As measured, TiCaO3 (orthorhombic perovskite, Pnma) has a smallest direct gap of 3.5 eV (Gamma-Gamma, approximate). tetragonal TiCaO3 was studied in PBE+U, where its theoretical direct band gap equals 2.865 eV.
GaIn3O6 (R3) ((0001) biaxial strain, ε = -3%) was studied in HSE06@PBE, where its theoretical direct band gap equals 3.119 eV.
Experimentally, unstrained GaP (F-43m) has a smallest direct gap of 2.9 eV (0 K). zinc-blende GaP (F-43m) (-2% uniaxial strain along [110]) was studied in GW (G0W0@PBE), where its theoretical direct band gap equals 2.695 eV.
In experiments on ZnMgO2 (alloy, P63mc), the band gap is 4.5 eV (film). ZnMgO2 (Pmn21) (+1.6% biaxial (001) strain at constant perpendicular cell length) was studied in DFT (r2SCAN), where its theoretical direct band gap equals 2.223 eV.
Ga4P2AsSb (P-42m) was studied in hybrid DFT (HSE06), where its theoretical direct band gap equals 0.798 eV.
Experiment gives NbScO4 (monoclinic wolframite-type, P2/c) a band gap of 4.8 eV (powder, UV-vis diffuse reflectance). NbScO4 (P-4m2) was studied in hybrid DFT (HSE06), where its theoretical direct band gap equals 3.366 eV.
SrC2N2S2 (C2/c) was studied in DFT (r2SCAN), where its theoretical direct band gap equals 4.290 eV.
Bi4OSe4Te (Cm) was studied in hybrid DFT (HSE06), where its theoretical direct band gap equals 0.562 eV.
When Zn0.75Mg0.25S (alloy, P63mc) is measured, the band gap is 3.95 eV (film, 300 K, optical transmission). Within HSEsol, MgZn3S4 (P3m1) (+1% biaxial strain in the (0001) plane) is found to have a theoretical direct band gap of 3.449 eV.
Tl2TeCl6 (Fm-3m) (at a pressure of 1 GPa) was studied in HSEsol, where its theoretical direct band gap equals 3.242 eV.
Within HSE06@PBE, Pb2Nb2O7 (Fd-3m) (-0.8% biaxial strain in the (001) plane) is found to have a theoretical direct band gap of 2.582 eV.
GeSi2N4 (Pm) (at 10 GPa) was studied in HSE06@PBE, where its theoretical direct band gap equals 5.785 eV.
Measurements on LiBr (Fm-3m) find a band gap of 7.6 eV (NaCl structure). rock salt LiBr was studied in PBEsol0, where its theoretical direct band gap equals 6.851 eV.
Measurements on BaSnO3 (Pm-3m) find a smallest direct gap of 3.1 eV (cubic perovskite, single crystal, optical transmission). cubic BaSnO3 (Pm-3m) was studied in PBE0@PBE, where its theoretical direct band gap equals 3.118 eV.
In experiments on unstrained GaSe (P63/mmc), the smallest direct gap is 1.97 eV (powder, diffuse reflectance). Within revPBE, 2H β-GaSe ((0001) biaxial strain, ε = +2.4%) is found to have a theoretical direct band gap of 0.403 eV.
Within hybrid DFT (HSE06), ScYO3 (R-3c) (in the unit cell of BiScO3) is found to have a theoretical direct band gap of 5.182 eV.
As measured, Al0.5In0.5N (alloy, wurtzite, P63mc) has an optical gap of 2.56 eV (film, sputtered on sapphire, degenerate n-type 10^20-10^21 cm-3, Burstein-Moss shifted). AlInN2 (Cm) was studied in HSE06@PBE, where its theoretical direct band gap equals 2.232 eV.
Within PW91, Sc2AlN3 (P-3m1) is found to have a theoretical direct band gap of 1.869 eV.
Ga2BiLuO6 (P4/mmm) was studied in DFT (PBE), where its theoretical direct band gap equals 2.455 eV.
Within HSE06@PBE, Bi5Sb3Se12 (Pm) (+5.4% shear strain between [100] and [010]) is found to have a theoretical direct band gap of 1.477 eV.
GaCl2 (Pnna) (-1.5% biaxial strain in the (001) plane) was studied in HSE06@PBE, where its theoretical direct band gap equals 4.488 eV.
Within HSE06@PBE, Mg2AsCl (P3m1) (+2.4% biaxial strain in the (0001) plane, other dimensions held) is found to have a theoretical direct band gap of 2.058 eV.
Within PBEsol+U, HfTiS4 (P21/m) is found to have a theoretical direct band gap of 0.862 eV.
Sn3MgO4 (P4mm) was studied in PBE0@PBE, where its theoretical direct band gap equals 3.061 eV.
Within DFT (PBEsol), Al2Sc3N5 (Immm) is found to have a theoretical direct band gap of 0.967 eV.
Cd2HgS3 (P3m1) was studied in DFT (r2SCAN), where its theoretical direct band gap equals 0.544 eV.
AlInCu2O4 (P-3m1) was studied in DFT (LDA), where its theoretical direct band gap equals 1.421 eV.
Within WC, AlBN2 (P3m1) ((0001) biaxial strain, ε = -1%) is found to have a theoretical direct band gap of 4.703 eV.
Experimentally, TiO2 (P42/mnm) has a smallest direct gap of 3.2 eV (rutile). Within DFT (PBE), rutile TiO2 (P42/mnm) is found to have a theoretical direct band gap of 1.903 eV.
Within DFT (PBEsol), double perovskite BiCuCs2Cl6 (at a pressure of 2 GPa) is found to have a theoretical direct band gap of 1.893 eV.
Li3OCl (Pm-3m) ((111) biaxial strain, ε = +1.5%) was studied in hybrid DFT (HSE06), where its theoretical direct band gap equals 6.401 eV.
Within GW (G0W0@PBE), TlCsCl2 (P-3m1) is found to have a theoretical direct band gap of 5.683 eV.